Calculated properties

When Sr3ZnIn8I32 (No. 1) is calculated with optB86b-vdW, the D_calc is 4.55 g cm⁻³ and the formation energy ΔEcp relative to the most competing phases is 41 meV per atom. We ran r2SCAN+rVV10 on Sr2HgTe2 (No. 129) and found that its total magnetic moment per atom is 0.00 μ_B/atom. When the Li2BaSiS4(100) surface (No. 121) is calculated with r2SCAN, the ionization potential is 6.28 eV. We ran r2SCAN on Mg2AlNbO6 (No. 146) and found that its D_calc is 4.31 g cm⁻³, its formation energy ΔEcp relative to the most competing phases is 40 meV per atom and its cohesive energy per atom is 6.10 eV per atom. We ran r2SCAN on the IrPd2Sb3(011) surface (No. 62) and found that its surface energy σ is 0.92 J m⁻². We ran r2SCAN+rVV10 on the (001) surface of AgCd4Al(BF4)4F10 (P-1) and found that its semilocal ionization energy is 10.29 eV and its semilocal electron affinity χ = E_vac − EC is 8.33 eV. When Ac3ThO6 (No. 206) is calculated with r2SCAN, the D_calc is 8.39 g cm⁻³, the formation energy ΔEcp relative to the most competing phases is 41 meV per atom and the cohesive energy per atom is 6.96 eV per atom. When Li2ZrO3 (C2/m) is calculated with r2SCAN, the D_calc is 4.12 g cm⁻³, the formation energy ΔEcp relative to the most competing phases is 34 meV per atom and the cohesive energy per atom is 5.82 eV per atom. Measurements on Li2ZrO3 (C2/c) find a density of 4.15 g/cm³. When BeSi4O9 (No. 5) is calculated with a learned potential, on a structure that the potential relaxed and DFT didn't, the V_MLIP (MLIP-relaxed geometry, not DFT-relaxed) is 12.85 Å³/atom and the MLIP energy above competing phases (MLIP-relaxed structure, no DFT relaxation) is 35 meV per atom. We ran G0W0 with spin-orbit coupling on Al5O6(AsO4) (No. 10) and found that its calculated VBM–CBM gap is 6.96 eV. We ran r2SCAN on Ho2MgRu2Si3 (No. 63) and found that its D_calc is 7.35 g cm⁻³, its formation energy ΔEcp relative to the most competing phases is 95 meV per atom and its DOS(EF) is 0.59 per eV per atom. When Cs6PdI4 (R-3c) is calculated with HSE06, the calculated VBM–CBM gap is 1.74 eV. When the (01-12) surface of Nb2O3 (R-3c) is calculated with r2SCAN, the WF is 3.40 eV. We ran derived from a search for surface states (r2SCAN+rVV10) on TlGeCl3 (P212121) (remark: may differ on a face or cut of like energy) and found that its bulk bandgap retention at the surface with a semilocal functional is 100 %. We ran r2SCAN, harmonic on PdAg2 (No. 12) and found that its lowest Γ-point optical phonon frequency (r2SCAN, negative if imaginary) is 78 cm⁻¹, its highest Γ-point phonon frequency without LO-TO splitting (r2SCAN) is 189 cm⁻¹, its ω_min at cell-doubling q-points (r2SCAN, negative if imaginary) is 44 cm⁻¹, its largest imaginary phonon frequency (r2SCAN, given as negative, 0 if none) is 0 cm⁻¹, its highest lattice vibrational frequency from the r2SCAN meta-GGA is 189 cm⁻¹ and its mean vibrational frequency from the r²SCAN functional is 122 cm⁻¹. We ran r2SCAN on the Ti3Ta5Ir8Cu3Si8(010) surface (No. 38) and found that its surface energy σ is 2.36 J m⁻². When BaLaHf2N4 (P4mm) is calculated with r2SCAN, the formation energy is -1.57 eV per atom. We ran r2SCAN on scandium fluoride (No. 62) and found that its bulk modulus K is 95 GPa. Experiment gives ScF3 (Pm-3m) a bulk modulus of 61 GPa (290 K, neutron powder diffraction). We ran the study of doping limits (r2SCAN, against HSE06's band edges) on MgZnAs2 (Pca21) and found that its p-type doping limit above the VBM is -0.41 eV and its n-type doping limit below the CBM is 0.25 eV. When strontium nickel tungstate (No. 87) is calculated with r2SCAN, the formation energy is -2.64 eV per atom. When KSr5Ni8Zn4Ge7As5 (No. 99) is calculated with r2SCAN, the total magnetic moment per atom is 0.00 μ_B/atom. We ran derived from HSE06, and from the study of doping limits (r2SCAN+rVV10, against HSE06's band edges) on Tl3NbS4 (No. 43) and found that its width of the Fermi-level window between the doping limits is 1.34 eV. When Y2ScNi2 (No. 148) is calculated with r2SCAN, the total magnetic moment per atom is 0.00 μ_B/atom. We ran r2SCAN on La3Y2Hf5N10 (No. 12) and found that its total magnetic moment per atom is 0.00 μ_B/atom.